Computed values

compound, symmetry, case, functional, remark, result, lab value
La2MnZnAs2O2, P-4m2, -, GGA-PBEsol, -, net magnetic moment 0.00 μB/atom, -
Cr3Si, Fm-3m, -, PBEsol+DMFT, -, largest lasting moment of a d shell in the paramagnet 0.633 μB; largest instantaneous moment of a d shell 2.112 μB; mass enhancement of the quasiparticles 1.630, -
SiBiSe3, R-3, -, rev-vdW-DF2, doubtful: two programs disagree under rev-vdW-DF2, hole mass (harmonic mean over directions) 0.332 m_e, -
Cu6S5Se, C222, -, PET-OMat-S (machine-learned potential), -, formation energy -0.18 eV/atom, -
YZr8, P6/mmm, -, r2SCAN+SOC, -, density of states within about 0.2 eV of the Fermi level 0.656 states/eV per atom, -
VCu3, Pm-3m, -, r²SCAN, -, formation energy 0.17 eV/atom, -
GeBiSbSe4, Pm, ordered Pm structure with 67% unlike-atom pairs, rev-vdW-DF2, -, formation energy -0.29 eV/atom, -
YScAu2Si2, P3m1, -, rev-vdW-DF2, -, formation energy -0.81 eV/atom, -
CdPb4Se5, I4/mmm, -, GGA-PBEsol, -, density 8.116 g/cm³; mean distance to the nearest neighbour 2.889 Å; lattice constant a 4.278 Å; lattice constant c 29.87 Å; mean distance from the Pb site to its 6 nearest neighbours 3.033 Å, -
InB3N4, Amm2, "+1.5% equibiaxial strain in (010), other strain components zero", TPSS, -, "hole mass (harmonic mean over directions) 0.397 m_e; energy relative to the unstrained cell 7.475 meV/atom; mean in-plane stress, positive in tension 8.373 GPa", -
Co2B, I4/mcm, under uniaxial strain of -0.5% in the [110] direction, HSE12s, doubtful: it relaxed to a cell whose proportions differ from the given one's by over 8%, "density of states within about 0.2 eV of the Fermi level 0.285 states/eV per atom; spin polarisation near the Fermi level -52.43 %; largest spin moment on one atom 2.356 μB; energy relative to the unstrained cell 68.69 meV/atom; uniaxial stress, positive in tension 2.016 GPa", "unstrained Co2B (I4/mcm): ordered moment 0.764 μB (for Co, saturation magnetization)"
LaPtGaN, P4/nmm, -, r²SCAN, -, density of states within about 0.2 eV of the Fermi level 0.301 states/eV per atom, -
Cu3AsS4, Pmm2, -, r²SCAN, -, density of states within about 0.4 eV of the Fermi level 0.477 states/eV per atom; energy relative to the I-42m order 81.19 meV/atom, -
In2AlP3, C2/m, "+2.25% biaxial strain in the (001) plane, other dimensions held", GGA-PBEsol, -, "density of states within about 0.2 eV of the Fermi level 0.322 states/eV per atom; energy relative to the unstrained cell 10.61 meV/atom; mean in-plane stress, positive in tension 3.667 GPa", -
CoPt7, Fm-3m, "spin-polarized, FM", GGA-PBEsol, -, lattice constant a 7.756 Å; density 20.28 g/cm³; mean distance to the nearest neighbour 2.742 Å, -
Mg3Y4Fe2, P2/m, -, r2SCAN+SOC, -, "density of states within about 0.2 eV of the Fermi level 0.795 states/eV per atom; largest spin moment on one atom 2.314 μB; largest orbital moment on one atom, in size 0.040 μB", -
Hf3IrAu2Al3, P-62m, P = 4 GPa, GGA-PBEsol, -, calculated band gap 0.00 eV, -
TiV3Te8, R-3m, 120° spin configuration, DFT-LDA, -, largest spin moment on one atom 0.000 μB, -
inverse Heusler Fe2CoGe, -, -, GGA-PBEsol, -, density of states within about 0.2 eV of the Fermi level 0.493 states/eV per atom; mean Fermi velocity 3.711 10⁵ m/s; spin polarisation near the Fermi level 27.23 %; largest spin moment on one atom 2.618 μB, -
Mo2TaSnS8, Amm2, -, rVV10, -, density of states within about 0.4 eV of the Fermi level 0.430 states/eV per atom, -
Sr2Ga2Se5, Ima2, -, mBEEF, -, calculated band gap 0.52 eV, -
HfZrTiO6, P3m1, -, MACE-MPA-0 (machine-learned potential), -, formation energy -3.34 eV/atom, -
MgV2O5, Cmcm, -2.4% uniaxial strain along [001], r²SCAN, -, "largest spin moment on one atom 1.023 μB; energy relative to the unstrained cell 2.801 meV/atom; uniaxial stress, positive in tension -2.794 GPa", -
Hg2Zn3SSe4, R3m, -, GGA-PBEsol, -, volume 24.2 Å³/atom, -